Simulation summary

a hybrid's calculation of manganese's light (HSE06 ΔSCF on r2SCAN+U's structure, scaled to measurement) gives Ca2HfO4 (Pmc21) an energy of Mn²⁺'s emission of 2.27 eV.

DFT-HSE06 gives HfMo6O24Tl8 (C2/m) a calculated least direct gap of 4.42 eV and a calculated band gap with spin-orbit coupling of 4.26 eV.

DFT-r2SCAN gives a (0 1 0)-oriented surface of orthorhombic silver(I) chromate (NSP calculation) an ionization energy of 6.52 eV.

HSEsol gives CsNb3O10Pb2 (Pmc21) a net moment of 0.00 μB/atom.

r2SCAN+rVV10 gives Ba2ClInO3 (P4/nmm) a density of 5.90 g/cm³, an energy above competing phases of -31 meV/atom and a cohesive energy of 5.08 eV/atom.

RPBE gives a (0001)-oriented surface of Ni2Te3 (R-3c) (slab: large) an adsorption energy of H by RPBE of 0.66 eV, an adsorption energy of OOH by RPBE of 4.34 eV and an adsorption energy of H less that of OOH by RPBE of -3.68 eV.

DFT-r2SCAN gives Cr7GeHfN32Zn23 (Cm) a shear modulus of 68 GPa and a Young's modulus of 178 GPa.

DFT-r2SCAN gives Re3Pt4 (P63/m) a shear modulus of 142 GPa and a Young's modulus of 373 GPa.

DFT-r2SCAN predicts that K3Pd8Hg (R3m) has a calculated band gap of 0.00 eV.

DFT-HSE06 predicts that CdF6Zn2 (Pbcn) has a calculated least direct gap of 5.77 eV and a calculated band gap with spin-orbit coupling of 5.76 eV.

DFT-r2SCAN gives ScNb11N20 (Pm) an energy of formation of -1.02 eV/atom.

DFT-r2SCAN predicts that B4CMoTi2 (P-6m2) has a net moment of 0.00 μB/atom.